First-principles data

Task: estimate the PBE+D3(BJ) result for a two-dimensional (2D) nanosheet of delta-GaSe (space group #186) (2 layers thick).
Answer: electron affinity 3.99 eV
Measurements on GaSe (phase not stated) find an electron affinity of 3.35 eV.

Q: What does WC give for In on the Sn site (In_{Sn}) in a sheet of S2 Sn1 Zn1 (11.1% In-doped) (remark: doubtful)?
A: The electron affinity is 5.44 eV.

Q: What does GGA-PBE give for a (100) slab of Hf1 O6 Sn1 Sr2 (space group #87) (d_slab = 11.4 Å)?
A: The electron affinity is 3.49 eV.

Q: What does HSE give for a two-dimensional (2D) nanosheet of Ge4 H1 (bromine replacing the outermost hydrogen)?
A: The electron affinity is 5.17 eV.

Q: What does r²SCAN give for the (11-20) surface of Sn2GeSi (space group R3m) (8.5 Å film, hydrogen-capped)?
A: The electron affinity is 3.69 eV.

Q: What does r2SCAN+rVV10 give for a two-dimensional (2D) nanosheet of Bi1 Ge1 Sb1 Te4 (space group #160) (2 layers thick) (remark: doubtful)?
A: The electron affinity is 4.26 eV.

Q: What does rev-vdW-DF2 give for a sheet of WS2 (space group P63/mmc) (2 layers)?
A: The electron affinity is 4.05 eV.
When WS2 (R3m) is measured, the electron affinity is 3.62 eV (film, 1 layer, inverse photoemission with UPS).

Task: estimate the GGA-PBEsol result for a (110) slab of chalcopyrite CuGaSe₂ (d_slab = 7.9 Å).
Answer: electron affinity 4.07 eV
In the lab, CuGaSe2 (I-42d) shows an electron affinity of 4 eV.

Task: estimate the PBE+D3 result for a sheet of MgZnCl4 (space group P2/m) (2 layers).
Answer: electron affinity 3.41 eV

Task: estimate the r²SCAN result for a (001) slab of Ag1 O4 Re1 (space group #88) (d_slab = 11.3 Å).
Answer: electron affinity 5.11 eV

Task: estimate the GGA-PBEsol result for a (100) slab of O2 Si1 (space group #33) (d_slab = 12.7 Å).
Answer: electron affinity 4.53 eV
Experimentally, O2 Si1 (amorphous) has an electron affinity of 0.9 eV (298 K).

Q: What does rSCAN give for a two-dimensional (2D) nanosheet of C1 Ge1 (space group #194) (2 layers thick)?
A: The electron affinity is 3.82 eV.